Calculated properties

crystal & symmetry & system & experimental value & functional & remark & result \\
\hline
HfGeSi₄N₈ & F4̄3m, cubic & - & - & PBEsol & - & mean atomic volume 9.4 Å^3/atom \\
CoNi3Si4 & R3 & +1.5% biaxial strain in the (0001) plane & - & PET-OMAD-S (machine-learned potential) & - & strain-induced change in total energy 4.311 meV atom⁻¹; direction-averaged in-plane stress σip (positive for tension) 4.166 GPa \\
Ru₂TiHfO₈ & P2/m, monoclinic & +2.4% axial strain in the [100] direction & - & LAK & doubtful: the average over energy may be far from the value at the Fermi level itself, and can even change the other way & D(E) averaged from about 0.4 eV below to about 0.4 eV above EF 0.615 states/eV per atom \\
ZnCdS₂ & Pm, monoclinic & biaxial ε∥ = -0.75%, (001) plane & - & HSE06@PBE & - & calculated lowest direct bandgap 2.393 eV \\
Ga3Al2P2Sb3 & Cm & - & - & PBEsol & - & mean atomic volume 25.0 Å^3/atom \\
zinc-blende CdTe & F-43m & +3.6% uniaxial strain along [001], other dimensions held & - & PBEsol & - & minimum optical phonon frequency ω_min at the Γ point (imaginary modes negative) 132.6 cm⁻¹ \\
Al₂GaInO₆ & R3, rhombohedral & -3% axial strain in the [112̄0] direction & - & optB88-vdW & - & electron effective mass m* 0.31 m₀ \\
cubic perovskite KMgF3 & Pm-3m & +1% biaxial strain in the (110) plane, other dimensions held & unstrained KMgF3 (Pm-3m): highest zone-centre phonon = 456.7 cm⁻¹ (single crystal, infrared reflectivity at room temperature) & PBE & without LO-TO splitting & top zone-centre optical mode 414 cm⁻¹ \\
TlIn2P3 & P3m1 & - & - & r2SCAN & - & harmonic mean of the directional hole effective masses 0.073 m₀ \\
TlAgLi₂ & Fm3̄m, cubic & with the lattice vectors of Li₂AgSn & - & PET-OMat-S (machine-learned potential) & - & polycrystalline shear modulus in the Voigt-Reuss-Hill approximation 15.64 GPa; E_VRH 41.71 GPa; c11 49.01 GPa; c12 38.18 GPa; c44 30.68 GPa; isotropic Poisson ratio (VRH) 0.334 \\
MnCdSSe & Cm, monoclinic & [010]–[001] shear strain: +3.6% & - & PBEsol & - & net spin moment 0.00 μ_B/atom \\
L10 FeNi & - & biaxial ε∥ = +3%, (100) plane & unstrained FeNi (P4/mmm): volume = 11.49 Å³/atom (diffraction) & BLYP & - & mean atomic volume 12.3 Å^3/atom \\